{"formula": "orthorhombic Hf₂ZrCN₂", "sg": "Imm2, orthorhombic", "xc": "GGA-PBE", "ΔHf [eV/atom]": -1.55}
{"formula": "rhombohedral ordered In₀.₂₅Ga₀.₇₅P", "sg": "R3m, rhombohedral", "case": "+3% biaxial strain parallel to (0001)", "xc": "GFN1-xTB (tight binding)", "E_strained − E_unstrained [meV/atom]": 17.52, "half-trace of the in-plane stress tensor (compression negative) [GPa]": 3.864}
{"formula": "trigonal magnesium orthogermanate", "sg": "P3̄m1, trigonal", "case": "+1% biaxial strain parallel to (0001)", "xc": "rigid-ion Morse (force field)", "volume per atom [Å3/atom]": 11.6, "observed": "unstrained Mg2GeO4 (Fd-3m): volume 10.01 Å³/atom (diffraction)"}
{"formula": "monoclinic hafnia", "case": "-2% biaxial strain parallel to (001)", "xc": "GGA-PBE", "calculated smallest direct gap [eV]": 4.230, "observed": "unstrained HfO2 (monoclinic, P21/c): smallest direct gap 5.61 eV (powder, 300 K, diffuse reflectance)"}
{"formula": "hexagonal FeCo₂", "sg": "P6̄m2, hexagonal", "case": "+1.2% biaxial strain parallel to (0001)", "xc": "EAM (force field)", "volume per atom [Å3/atom]": 11.4}
{"formula": "rutile tin dioxide", "xc": "HSEsol", "calculated band-gap energy [eV]": 2.64, "observed": "band gap 3.6 eV (300 K, optical)"}
{"formula": "orthorhombic silver selenide", "case": "-0.75% biaxial strain parallel to (001)", "xc": "r²SCAN", "calculated band-gap energy [eV]": 0.00, "observed": "unstrained Ag2Se (P212121): band gap 0.08 eV (293 K)"}
{"formula": "rhombohedral ordered K₀.₅Na₀.₅NbO₃", "sg": "R3, rhombohedral", "xc": "GGA-PBEsol", "calculated band-gap energy [eV]": 2.20}
{"formula": "monoclinic ordered Ga₁.₅Al₀.₅O₃", "sg": "Cm, monoclinic", "xc": "GGA-PBE", "me* [mₑ]": 0.26}
{"formula": "K2TaNbO6", "sg": "Pmm2", "xc": "HSE06@PBE", "calculated smallest direct gap [eV]": 3.869}
{"formula": "ordered Hf₀.₅Zr₀.₅SnSe₄", "case": "two-dimensional crystal, uniaxial strain of -2.4% in the sheet plane, transverse to the shortest primitive vector", "xc": "vdW-DF2", "vacuum work function [eV]": 6.05}
{"formula": "tetragonal B₂NP", "sg": "P4̄m2, tetragonal", "xc": "r²SCAN", "me* [mₑ]": 0.31}
{"formula": "In2BSb3", "sg": "P-3m1", "case": "-2% biaxial strain in the (11-20) plane", "xc": "GGA-PBEsol", "volume per atom [Å3/atom]": 22.7}
{"formula": "tetragonal ordered AlP₀.₅As₀.₅", "sg": "P4̄m2, tetragonal", "xc": "PET-MAD-S 1.6 (machine-learned potential)", "volume per atom [Å3/atom]": 21.7}
{"formula": "rhombohedral LaCuNCl", "sg": "R3m, rhombohedral", "case": "at a pressure of 3 GPa", "xc": "GGA-PBE", "wavenumber of the lowest-lying optical phonon at the Brillouin zone centre (negative if imaginary) [cm⁻¹]": 97.27, "ε∞ (isotropic average)": 5.417}
{"formula": "Ga2Al2SbPAs2", "sg": "Aem2", "xc": "GGA-PBEsol", "me* [mₑ]": 0.14}
{"formula": "ordered ZrSe₁.₅S₀.₅", "case": "two-dimensional crystal, strained +3% along both in-plane axes", "xc": "PBE0@PBE", "remark": "doubtful", "VBM depth below vacuum [eV]": 6.75}
{"formula": "La2Ni2GaAs", "sg": "Imm2", "xc": "GGA-PBEsol", "longest Ga bond length in the first coordination shell [angstrom]": 2.419}
{"formula": "rhombohedral Al4C3", "sg": "R-3m", "case": "+3% biaxial strain in the (0001) plane", "xc": "PET-OMAD-S (machine-learned potential)", "E_strained − E_unstrained [meV/atom]": 25.19, "half-trace of the in-plane stress tensor (compression negative) [GPa]": 11.03}
{"formula": "trigonal In₄AlGaSb₆", "sg": "P3m1, trigonal", "case": "-1.6% biaxial strain parallel to (0001)", "xc": "GGA-PBE", "perpendicular strain ε⊥ along the (0001) normal [%]": 0.916}
{"formula": "ZrTiP2Cl2", "case": "sheet, +2% biaxial strain in its plane", "xc": "GGA-PBE", "E_strained − E_unstrained [meV/atom]": 8.322, "mean in-plane 2D stress (positive = tensile) [N/m]": 2.133}
{"formula": "Zn8S7Se", "sg": "P3m1", "case": "-0.75% biaxial strain in the (0001) plane", "xc": "GGA-PBE", "length of lattice vector a [angstrom]": 3.842, "c [angstrom]": 25.44, "density ρ [g/cc]": 4.221, "average nearest-neighbor distance ⟨dNN⟩ [angstrom]": 2.357, "shortest Zn–neighbor distance in the first coordination shell [angstrom]": 2.344, "longest Zn bond length in the first coordination shell [angstrom]": 2.471}
{"formula": "hexagonal WReS₄", "sg": "P6̄m2, hexagonal", "xc": "DFT-LDA", "remark": "doubtful: it includes the strain energy of another functional's geometry", "ΔHf [eV/atom]": -0.73}
{"formula": "orthorhombic manganese tetraboride", "sg": "Immm, orthorhombic", "case": "ferromagnetic (110) sheets with alternating magnetization", "xc": "DFT-LDA", "electronic density of states near the Fermi level (within about 0.4 eV) [states/eV per atom]": 0.295, "highest spin moment of any atom [μ_B]": 0.000, "ΔE vs. FM start [meV per Mn atom]": 17.00}
{"formula": "tetragonal Sr₂NbTiO₆", "sg": "I4/m, tetragonal", "xc": "GGA-PBEsol", "remark": "without LO-TO splitting", "maximum zone-center phonon frequency (no LO-TO splitting) [cm⁻¹]": 782}
{"formula": "tetragonal SmNiFeSn₂", "sg": "I4̄m2, tetragonal", "xc": "MACE-MPA-0 (machine-learned potential)", "ΔHf [eV/atom]": -0.29}
{"formula": "trigonal W₂MoReS₈", "sg": "P3m1, trigonal", "case": "-0.8% biaxial strain parallel to (0001)", "xc": "PBE+D3(BJ)", "perpendicular strain ε⊥ along the (0001) normal [%]": 0.449}
{"formula": "monoclinic Sr₃IrCr₂O₉", "sg": "C2/c, monoclinic", "xc": "r²SCAN", "net magnetization [μ_B/atom]": 0.00}
{"formula": "tetragonal La₂ScAlO₆", "sg": "P4/mmm, tetragonal", "xc": "GGA-PBE", "ΔHf [eV/atom]": -3.27}
{"formula": "orthorhombic Mg₅ZnO₆", "sg": "Cmmm, orthorhombic", "case": "at a pressure of 8 GPa", "xc": "PBEsol+D3(BJ)", "calculated band-gap energy [eV]": 3.21}
{"formula": "monoclinic CuInW₂O₈", "sg": "P2, monoclinic", "xc": "MACE-MPA-0 (machine-learned potential)", "remark": "without LO-TO splitting", "maximum zone-center phonon frequency (no LO-TO splitting) [cm⁻¹]": 787}
{"formula": "monoclinic Na₅InGe₂", "sg": "P2₁/m, monoclinic", "case": "+1.6% strain applied along the [100] axis", "xc": "GGA-PBEsol", "volume per atom [Å3/atom]": 27.8}